First-principles data

Compound  Symmetry  Method  Volume [Å³ per atom]  lab value
GdSi  Pnma  vdW-DF2  23.9  volume = 22.12 Å³/atom (diffraction)